DFT results

crystal  symmetry  system  experimental value  method  remark  calculated Eg [eV]
CuGa2AsSeS  C2221  -  -  GW (G₀W₀@r2SCAN)  -  0.6
orthorhombic Al4P2AsSb  Pmm2, #25  at 1.5 gigapascals  -  optB88-vdW  -  0.6
monoclinic CaBiS2Br  C2/m, #12  -  -  HSE06  -  2.7
monoclinic Ba4PtP  P2/m, #10  (010) biaxial strain, ε = +1%  -  HSE06  -  0.0
KNaBaSn  F-43m  -  -  PBEsol  -  0.7
YSeF  P63mc  -  -  HSE06  -  3.5
rhombohedral MgGa2Se4 (magnesium gallium selenide)  R-3m, #166  -  band gap 2.2 eV (290 K, optical absorption)  HSE06+D3  -  1.3
orthorhombic PbS2 (lead(IV) sulfide)  Pbcn, #60  -  -  HSE06  -  1.0
tetragonal Mg2SnSiAs4  I-4, #82  -  -  HSE06  -  1.9
tetragonal MgZn2O3  I4/mmm, #139  at 3 gigapascals  MgZn2O3 (alloy, P63mc): band gap 3.99 eV (film, optical transmission)  DD-RSH-CAM  -  4.9
La2AgZn3  P-6m2  -  -  HISS+SOC  doubtful: it relaxed to a cell whose proportions differ from the given one's by over 8%  0.0
orthorhombic AlTe (aluminum monotelluride)  Fmm2, #42  -  -  optPBE-vdW  -  1.1
rhombohedral BaSrBiBr  R-3m, #166  -  -  HSE06  -  2.2
monoclinic Sr4BeCdP2As2  Pm, #6  -  -  PBEsol  -  0.3
tetragonal Ti3MnFe2  P4/mmm, #123  -  -  MGGAC  -  0.0
orthorhombic PbO2 (lead dioxide)  Pnma, #62  -  PbO2 (β, P42/mnm): optical gap 1.7 eV  vdW-DF-cx  -  0.0
monoclinic Cs2Rb3H5  C2/m, #12  -  -  HSE06  -  3.7
Tl2PtCl6  Fm-3m  -  -  HSE06  -  2.8
rhombohedral Zr2AlN  R3m, #160  in the unit cell of Zr2GaN  -  HSE06  -  0.0
cubic TaFe4Pd  F-43m, #216  -  -  HSE06  -  0.0
AgHg2InSeS3  Cm  -  -  r2SCAN+SOC  -  0.2
MgPt2Al  I4/mmm  -  -  HISS+SOC  -  0.0
rhombohedral AuSnAs  R3m, #160  -  -  SCAN  -  0.7
α-VIr  Cmmm  -  -  HSEsol  -  0.0
triclinic PN2Cl5  P1, #1  -  -  LDA  -  2.3
monoclinic In3AlAsSb3  Cm, #8  -  -  r2SCAN  doubtful: the gap is so narrow that the bands may be crossed or inverted  0.1
hexagonal TiSe (titanium monoselenide)  P63/mmc, #194  uniaxial [0001] strain of +1%  -  HSE06  -  0.0
trigonal Hf3Se5Te  P3m1, #156  -  -  BEEF-vdW  -  0.0
2H-tantalum disulfide  -  (0001) biaxial strain, ε = -1.5%  -  rev-vdW-DF2  -  0.0
NiAs-type PtSn  P63/mmc  +1.5% biaxial strain in the (0001) plane, other dimensions held  unstrained PtSn (B8_1, P63/mmc): band gap 0 eV (a metal, no gap)  SG4  -  0.0
zinc-blende MgSe  F-43m  -2.4% biaxial strain in the (111) plane  unstrained MgSe (zinc blende, F-43m): band gap 4.05 eV (300 K)  DD-RSH-CAM  -  4.3
SiN2  Pa-3  +1.5% uniaxial strain along [110], other dimensions held  -  DD-RSH-CAM  -  7.3